First-principles data

KLaNb2O6 (P4/mmm)
functional: MACE-MPA-0 (machine-learned potential)
energy of formation: -2.82 eV/atom

GeSi₅ (P3m1)
functional: DFT (PBE)
energy of formation: 0.01 eV/atom

SnGeSe₂ (P4/mmm)
functional: DFT (PBEsol)
volume: 23.9 Å³/atom

Ni₃PdCo₂Fe₂ (Pmm2)
functional: DFT (PBEsol)
density of states within about 0.2 eV of the Fermi level: 0.754 states/eV per atom
spin polarisation near the Fermi level: -57.27 %
largest spin moment on one atom: 2.911 μB

MoW₃O₁₂ (Pmm2), -1.6% (001) biaxial strain
functional: WC
volume: 13.7 Å³/atom

Al₂AsSb (P3m1), uniaxial strain ε = +3% along [11̄00]
functional: DFT (r2SCAN)
theoretical smallest direct gap: 0.432 eV

CrVO4-type PVO₄ (Cmcm), uniaxial strain ε = -2.4% along [100]
functional: PET-OMat-S (machine-learned potential)
remark: not the ground state
volume: 11.3 Å³/atom
expt.: unstrained PVO4 (Cmcm): volume 10.65 Å³/atom (diffraction)

Al₃As₂Sb (I4̄m2)
functional: DFT (LDA)
remark: doubtful
mean electron mass: 0.39 m_e

Zn₇HgSeTe₇ (Pm), uniaxial strain ε = +2% along [001]
functional: DFT (PBE)
hole mass (harmonic mean over directions): 0.161 m_e
energy relative to the unstrained cell: 2.611 meV/atom
uniaxial stress, positive in tension: 1.478 GPa

Zr₄CAs₄ (I4/mmm), under biaxial strain of -3.6% in the (001) plane, other dimensions fixed
functional: DFT (PBEsol)
mean distance to the nearest neighbour: 2.438 Å
shortest distance from As to its first shell of neighbours: 2.529 Å
longest distance from As to its first shell of neighbours: 2.761 Å

ZnMg₃O₄ (Pm3̄m), shear strain of +2.4% between the [001] and [110] directions
functional: RPBE
energy relative to the unstrained cell: 2.128 meV/atom
shear stress: 2.893 GPa

PbSrBr₄ (P4/nmm)
functional: PBEsol+D3(BJ)
remark: doubtful: it includes the strain energy of another functional's geometry
energy of formation: -1.63 eV/atom